optB88-vdW gives Au4 Ca1 Sb2 (R-3m) a volume of 23 Å3/atom. HSE06 predicts that ZrW3B4 (Pmm2) (remark: doubtful: it includes the strain energy of another functional's geometry) has a ΔHf of -0.5 eV per atom. DD-r²SCANH predicts that Au1 Cu1 Rb2 Se2 (C2/m) has a calculated direct gap Eg,dir of 3.168 eV. PBEsol gives Ge1 Mg1 O6 Sc2 (R-3) a volume of 11 Å3/atom. r2SCAN gives V (Fddd) a volume of 13 Å3/atom. In the lab, V (Im-3m) shows a volume of 13.83 Å³/atom (298 K, diffraction). PBEsol gives Ir1 La2 (P-3m1) (remark: without LO-TO splitting) a highest Γ-point phonon frequency of 137 cm^-1. r2SCAN predicts that As1 Bi1 O4 (I41/a) ((110) in-plane biaxial strain of -1%) has a c lattice constant of 11.59 Å, a ρ_calc of 7.679 g/cm3, an average distance from each atom to its closest neighbor of 1.815 Å, a shortest As nearest-neighbour distance of 1.696 Å, a first-shell As bond distance (max.) of 1.702 Å and a lattice strain Δd/d0 of the (110) planes of 1.065 %. Measurements on unstrained As1 Bi1 O4 (tetragonal, I41/a) find a = 5.09, c = 11.724 Å. Measurements on unstrained As1 Bi1 O4 (tetrarooseveltite, scheelite type, I41/a) find a density of 7.64 g/cm³ (from X-ray cell). rev-vdW-DF2 predicts that As1 B5 N2 P1 Sb1 (Cm) has a density of electronic states g(E) within roughly 0.4 eV on either side of the Fermi level of 0.059 states/eV per atom. rev-vdW-DF2 predicts that Cd2Sc3InO8 (R-3m) (-3.6% biaxial strain in the (0001) plane, other dimensions held) has a calculated direct gap Eg,dir of 2.740 eV. HSE06 predicts that Sc2GaP (Cmcm) (-0.5% biaxial strain in the (001) plane) has a volume of 19 Å3/atom. r2SCAN gives tetragonal KN3 (I4/mcm) a static relative permittivity of 5. Experiment gives KN3 (I4/mcm) a static permittivity of 6.9. PET-OMAD-S (machine-learned potential) gives B4 Ga2 N3 P3 (C222) a ΔHf of -0.3 eV per atom. r²SCAN+D3(BJ) gives ordered Mo0.5W0.5Se1.75S0.25 (Cm) a volume of 20 Å3/atom. r2SCAN predicts that ordered Cd0.5Zn0.5S (R3m) (under uniaxial strain of -0.8% in the [0001] direction) has an a of 3.978 Å, a c lattice constant of 19.56 Å, a ρ_calc of 4.497 g/cm3, an average distance from each atom to its closest neighbor of 2.382 Å, a shortest Zn nearest-neighbour distance of 2.314 Å and a first-shell Zn bond distance (max.) of 2.397 Å. HSE06 gives NiAs-type AlAs (P63/mmc) a volume of 18 Å3/atom. When AlAs (F-43m) is measured, the volume is 22.67 Å³/atom (diffraction). r2SCAN gives Ga3Al2Sb5 (C2) a ΔHf of -0.2 eV per atom. PBEsol gives ordered Nb0.5Ta1.5Si (Fmm2) (remark: doubtful) a direction-averaged Drude plasma frequency of 3.256 eV. HSE06 predicts that ordered CaAl3.5Ga0.5O7 (P1) has a calculated band gap of 5.6 eV. r2SCAN predicts that Ag1 Mg4 Rh1 (P4/mmm) (P = 4.5 GPa) has a softest optical mode frequency at q = 0 (negative if unstable) of 77.82 cm^-1. mBEEF gives Ni1 Ru5 (P-6m2) (under uniaxial strain of +3.6% in the [1-100] direction) a volume of 13 Å3/atom. SCAN gives ordered Ir2PdIn2.5Ga0.5 (I4/mmm) (remark: doubtful: it includes the strain energy of another functional's geometry) a ΔHf of -0.2 eV per atom. HSE06 gives Bi1 Nb1 O4 (Cmc21) a ΔHf of -2.1 eV per atom. SevenNet-l3i5 (machine-learned potential) predicts that Al4 In1 N2 P3 (R3m) has a G_VRH of 26.85 GPa, a Young's modulus (Voigt–Reuss–Hill average) of 73.11 GPa, a C11 of 123.9 GPa, a C12 of 86.81 GPa, a C13 of 49.88 GPa and a C33 of 170.3 GPa. HSE12s+SOC gives SrCu2Te2 (I4/mmm) a calculated direct gap Eg,dir of 1.306 eV and a hole effective mass (harmonic mean over directions) of 0.244 m₀. HSE12s gives Cu1 Ga1 Mg1 Rh1 (F-43m) (fixed MgRhPdGa cell) a density of electronic states g(E) within roughly 0.2 eV on either side of the Fermi level of 0.351 states/eV per atom and an avg. Fermi velocity vF of 9.263 10⁵ m/s. HSE06 predicts that Al2 Ba1 Rh1 (R-3m) has a density of electronic states g(E) within roughly 0.2 eV on either side of the Fermi level of 0.610 states/eV per atom and an avg. Fermi velocity vF of 5.270 10⁵ m/s. PBEsol gives Br4 Cs3 Fr1 (Cmmm) ((010) in-plane biaxial strain of -0.75%) a volume of 47 Å3/atom. MS0 gives Rh1 Ti3 (Fm-3m) (remark: not the ground state) a density of electronic states g(E) within roughly 0.2 eV on either side of the Fermi level of 0.591 states/eV per atom, an avg. Fermi velocity vF of 2.329 10⁵ m/s, an electron spin polarization in an energy window around EF of -65.00 % and a maximum local spin moment of 1.388 Bohr magnetons. r2SCAN gives Mg3Cd2ZnTe6 (P3m1) an average electron effective mass of 0.16 m₀. PBEsol predicts that Mg6ZrTe8 (Fm-3m) (remark: doubtful: the gap is so narrow that the bands may be inverted) has a hole effective mass (harmonic mean over directions) of 0.288 m₀. HISS gives C1 Ge4 Si1 (P3m1) a volume of 18 Å3/atom. PBEsol predicts that Cl6 Cs2 Mg1 Sn1 (Fm-3m) has a softest optical mode frequency at q = 0 (negative if unstable) of 13.08 cm^-1.